DFT results

formula  space group  system  theory  remark  theoretical band gap [eV]  observed
SiO2  P21/c, no. 14  -0.75% (100) biaxial strain  mTASK  -  9.47  unstrained SiO2 (quartz, P3121): band gap 9.0 eV (approximate)
Y3Cu2Ag  P4/mmm, no. 123  -  hybrid DFT (HSE06)  -  0.00  -
Ge9Si  I-4, no. 82  -  DFT (r2SCAN)  -  0.57  -
Be2SSe  P-4m2  -0.8% uniaxial strain along [110]  r²SCAN0  -  4.33  -
Sr2MnZnO2Se2  Cm, no. 8  constrained to the Sr2MnZnO2S2 lattice  PBEsol+DMFT  -  2.26  -
HfZr3C4  Cmmm, no. 65  -  HISS  -  0.00  -
HfPb2GeO8  Cmm2  -  hybrid DFT (HSE06)  -  1.77  -
theta-Al2O3  -  -2% (001) biaxial strain  HLE17  -  5.81  unstrained Al2O3 (θ, C2/m): band gap 7.4 eV
ScIn2AlN4  P2/m, no. 10  -  hybrid DFT (HSE06)  -  2.03  -
TiVAs  P4/nmm, no. 129  -  hybrid DFT (HSE06)  -  0.00  -
Mg2Nb2O7  C2/m, no. 12  -  hybrid DFT (HSE06)  -  5.13  -
HfSi3C4  P-4m2, no. 115  -  GW (G0W0 from PBE)  -  1.11  -
InAlN2  P3m1, no. 156  -0.75% [0001] uniaxial strain  hybrid DFT (HSE06)  -  1.80  Al0.5In0.5N (alloy, wurtzite, P63mc): optical gap 2.56 eV (film, sputtered on sapphire, degenerate n-type 10^20-10^21 cm-3, Burstein-Moss shifted)
MoV3C4  Pmm2, no. 25  -  v2-sregTM  -  0.00  -
Hf3ZrGe4Sb4  I4mm, no. 107  -  r²SCAN+SOC  -  0.00  -
HfZrTiTeS5  P1  -  HSEsol+SOC  -  0.81  -
CdZn7Se2Te6  Pmm2  +1.6% biaxial strain in the (010) plane  HSEsol  -  1.61  -
PbSiO3  Pm-3m, no. 221  (001) in-plane biaxial strain of -4.5%, no out-of-plane cell relaxation  LC-ωPBE  -  8.38  -
SrRhSi  P4/nmm, no. 129  constrained to the SrCoSi lattice  HISS+SOC  -  0.00  -
PbCd5Te6  R3, no. 146  -  hybrid DFT (HSE06)  -  1.10  -
Ba2LaRuO6  R-3, no. 148  +0.75% (0001) biaxial strain  DFT-PBEsol  not the ground state  0.15  -
Rb2SnCl6  P-3m1  -  r²SCAN+rVV10  -  2.97  Rb2SnCl6 (Fm-3m): optical gap 4.42 eV (powder, diffuse reflectance)
LiCd2GaS4  I-42m, no. 121  -  hybrid DFT (HSE06)  -  3.07  -
thortveitite-type Sc2Ge2O7  C2/m, no. 12  -  DFT (LDA)  -  4.39  -